Computed values

Formula	Symmetry	Theory	Compression modulus [GPa]	expt.
3R-MoS$_2$	R3m	PET-MAD-S 1.6+D3(BJ) (machine-learned potential)	60	bulk modulus = 49 GPa (3-layer polytype, powder, 300 K, synchrotron X-ray diffraction)
aluminum gallium vanadium selenide (AlGaV$_2$Se$_8$)	C2	PET-MAD-S 1.6 (machine-learned potential)	17	-